Calculated properties

According to r2SCAN, Li2InGaTe4 in I-4 (at 8 GPa) has a lattice constant a of 5.975 Å, a lattice constant c of 11.77 Å, a density of 5.603 g/cm³, a mean distance to the nearest neighbour of 2.544 Å and a mean distance from the Li site to its 4 nearest neighbours of 2.526 Å.
At the LDA level, SnSe2O6 in P21/c (-2.4% biaxial strain in the (100) plane) shows an energy relative to the unstrained cell of 2.785 meV/atom and a mean in-plane stress, positive in tension of -1.347 GPa.
According to Hartree-Fock, Ga3AlAs2Sb2 in R3m (-1% uniaxial strain along [1-100]) has an energy relative to the unstrained cell of 1.246 meV/atom and a uniaxial stress, positive in tension of -1.394 GPa.
According to r2SCAN, hcp Cd in P63/mmc (-0.75% uniaxial strain along [11-20]) (remark: doubtful: the k-mesh, or the interpolation on it, may be too coarse) has an energy relative to the unstrained cell of -0.117 meV/atom and a uniaxial stress, positive in tension of -0.172 GPa.
At the r2SCAN level, ScAgSe2 in P-421m shows a bulk modulus of 65 GPa.
According to PBEsol, MoNi3 in Pmmm (on the lattice of MoPt3) has a lowest optical phonon at the zone centre (negative if imaginary) of -40.25 cm⁻¹.
At the HSE06 level, Y3Ru2In in P4/mmm (remark: doubtful: it includes the strain energy of another functional's geometry) shows a formation energy of -0.54 eV/atom.
According to PBEsol, Cu2SiS2Te in Imm2 (at 8 GPa) (remark: doubtful) has a static dielectric constant of 12.2.
According to HISS, CaSn2 in P21/m has a theoretical band gap of 0.00 eV.
According to LDA, Cs2Mg2PBi in P4mm has a volume of 31.1 Å³/atom.
According to PET-MAD-S 1.6 (machine-learned potential), Nb3RuCN2 in Imm2 (remark: without LO-TO splitting) has a highest zone-center phonon of 700 cm-1.
According to r2SCAN, YLu3Zr2P6 in Amm2 (+0.75% biaxial strain in the (010) plane) has a theoretical band gap of 0.00 eV.
At the HSE06 level, Ta3WMo2 in P4/mmm shows a volume of 16.6 Å³/atom.
According to r2SCAN, ScAg5Si in P4/mmm has a resistivity from phonons at 300 K (in the basal plane) of 21.71 μΩ cm, a resistivity from phonons at 300 K (along c) of 24.98 μΩ cm, an electron-phonon coupling constant λ of 0.524 and an electrons' mean free path at 300 K of 5.500 nm.
According to PET-OMAD-S (machine-learned potential), HfAuAl in F-43m has a bulk modulus of 136 GPa.
According to r2SCAN, barium bismuthate in R3 (remark: without LO-TO splitting) has a highest zone-center phonon of 556 cm-1. In the lab, BaBiO3 (breathing-distorted perovskite, C2/m) shows a highest zone-centre phonon of 565 cm⁻¹ (Raman scattering).
According to PBEsol, Ca2SnS3 in Immm has a formation energy of -1.62 eV/atom.
At the rVV10 level, SnTe2 in P21/c shows a lowest optical phonon at the zone centre (negative if imaginary) of 22.93 cm⁻¹.
At the MACE-MPA-0 (machine-learned potential) level, Y2Ru3Cu in R-3m shows a formation energy of -0.28 eV/atom.
At the r2SCAN level, Be2SnGeAs4 in I-4 (remark: doubtful) shows an electron effective mass of 0.32 m_e.
According to PBEsol, MgCd3S2Se2 in R-3m has a lowest optical phonon at the zone centre (negative if imaginary) of 40.94 cm⁻¹.
According to LDA, CaLa in P4/nmm has a density of states within about 0.2 eV of the Fermi level of 1.224 states/eV per atom.
According to vdW-DF3-opt2, ZnHg3Se4 in Amm2 has a formation energy of -0.20 eV/atom.
At the r2SCAN level, In4Bi in P-3m1 (+1.6% uniaxial strain along [1-100]) shows a density of states within about 0.2 eV of the Fermi level of 0.419 states/eV per atom, an energy relative to the unstrained cell of 0.482 meV/atom and a uniaxial stress, positive in tension of 0.348 GPa.